Calculations on Mg5ZnO6 (C2/m) (-2% biaxial strain in the (001) plane) with PET-MAD-S 1.6 (machine-learned potential) yield an atomic volume of 9.1 Å3/atom.
Calculations on Zn2SSe (P3m1) with DFT (PBEsol) yield an electron band mass of 0.13 m0.
Calculations on Co3Cu (P-3m1) with MEAM (force field) (remark: without LO-TO splitting) yield a top zone-centre optical mode of 267 cm⁻¹.
Calculations on FeTaS4 (P-6m2) (+4.5% biaxial strain in the (0001) plane) with rev-vdW-DF2 yield a net magnetic moment μ of 0.26 Bohr magnetons per atom.
Calculations on La2LuTaO7 (Cmmm) with DFT (PBEsol) yield a calculated lowest direct bandgap of 2.880 eV.
Calculations on Mg2Pb (Fm-3m) with DFT (PBE) yield an isotropic aggregate V_P of 3.407 km/s, a transverse acoustic velocity v_T in polycrystalline form of 1.940 km/s and a Debye temperature from elastic constants of 211.6 K. Experiment gives it a Debye temperature of 274 K.
With PBEsol+D3, we obtain for KBiO2 (R-3m) (at 15 GPa) a calculated lowest direct bandgap of 1.591 eV.
With rev-vdW-DF2, we obtain for h-boron nitride (P6_3/mmc) (remark: without LO-TO splitting) a top zone-centre optical mode of 1346 cm⁻¹. When it is measured, the highest zone-centre phonon is 1367 cm⁻¹ (hexagonal, AA' stacking, infrared spectroscopy).
With r²SCAN+rVV10, we obtain for PtTa2P3F3 (Cm) an electron band mass of 0.54 m0.
Calculations on Pb3Zr2Se7 (I4/mmm) (on the lattice of Pb3Zr2S7) with DFT (PBE) yield a density of states N(E) averaged over approximately E_F ± 0.4 eV of 0.263 states/eV per atom.
Calculations on CdSn3Se4 (P4mm) with rev-vdW-DF2 yield a formation energy from the elements of -0.29 eV atom⁻¹.
Calculations on tungsten disulphide (P6_3/mmc) (-1.5% uniaxial strain along [1-100]) with PET-OMat-S+D3(BJ) (machine-learned potential) yield a strain energy of 2.839 meV per atom and an axial stress under uniaxial loading (tensile positive) of -3.450 GPa.
Calculations on Na2LiGa3S3Se3 (P31c) with WC yield an electron band mass of 0.42 m0.
Calculations on orthorhombic dicobalt silicide with MACE-MPA-0 (machine-learned potential) yield an atomic volume of 10.6 Å3/atom. In experiments on it, the volume is 10.89 Å³/atom (diffraction).
Calculations on SbVSe4 (P-6m2) (+1% uniaxial strain along [11-20]) with PBE+D3(BJ) yield a density of states N(E) averaged over approximately E_F ± 0.2 eV of 0.436 states/eV per atom, a spin polarisation near the Fermi level of -21.44 %, a largest local magnetic moment (spin contribution) of 0.972 μB, a strain energy of 0.716 meV per atom and an axial stress under uniaxial loading (tensile positive) of 0.897 GPa.
With PET-MAD-S 1.6 (machine-learned potential), we obtain for Ga2AlSbAs2 (I-4m2) a Voigt–Reuss–Hill shear modulus of 37.46 GPa, a VRH Young's modulus of 93.54 GPa, a second-order elastic constant C11 of 118.1 GPa, a second-order elastic constant C12 of 23.42 GPa, a second-order elastic constant C13 of 44.81 GPa and a second-order elastic constant C33 of 95.28 GPa.